Computed values

- ordered ZnSe0.2Te0.8 (space group I-4m2, #119): HISS calculated smallest direct gap 2.459 eV
- wurtzite BeO (space group P63mc, #186): HISS calculated smallest direct gap 11.00 eV; vs experiment: band gap 10.6 eV (wurtzite)
- Cd4Zn3S5Te2 (space group R3m), at 3 GPa: hybrid DFT (HSE06) calculated smallest direct gap 0.455 eV
- Pb5S2Se3 (space group I4/mmm): DFT (PBEsol) calculated smallest direct gap 0.151 eV
- Cs2PbF6 (space group P-3m1, #164), at 1.5 GPa: PBE0 calculated smallest direct gap 6.758 eV
- ordered Hg0.5Mg0.5Se (space group Pmc21, #26), +3.6% biaxial strain in the (001) plane, other dimensions held: r2SCAN0 calculated smallest direct gap 2.251 eV
- NaRbSeO4 (space group I-4, #82): DSH calculated smallest direct gap 9.382 eV
- Na4OBrI (space group I4mm): hybrid DFT (HSE06) calculated smallest direct gap 3.540 eV
- rock-salt NaBr (space group Fm-3m), +1% uniaxial strain along [110]: GW (G0W0 from PBE) calculated smallest direct gap 6.713 eV; vs experiment: unstrained NaBr (NaCl structure, Fm-3m): band gap 7.5 eV (approximate value)
- NaAgIn2S4 (space group I-4, #82), on the lattice of NaAgGa2S4: DD-RSH-CAM calculated smallest direct gap 3.052 eV
- B3PAsSb (space group Cm): hybrid DFT (HSE06) calculated smallest direct gap 1.714 eV
- ordered Mg0.5Zn0.5S0.5Se0.5 (space group Pmm2, #25), at 0.5 GPa: DFT (LDA) calculated smallest direct gap 1.867 eV
- chalcopyrite ZnSiAs2, at 1.5 GPa: GW (G0W0 from r2SCAN) calculated smallest direct gap 1.644 eV; vs experiment: ZnSiAs2 (chalcopyrite, I-42d) at ambient pressure: smallest direct gap 2.13 eV (298 K)
- Cd3PClI2 (space group Pm, #6): hybrid DFT (HSE06) calculated smallest direct gap 2.111 eV
- K2LiSb (space group F-43m, #216): DFT (PBEsol) calculated smallest direct gap 1.164 eV
- CaZrN2 (space group R-3m, #166): hybrid DFT (HSE06) calculated smallest direct gap 2.125 eV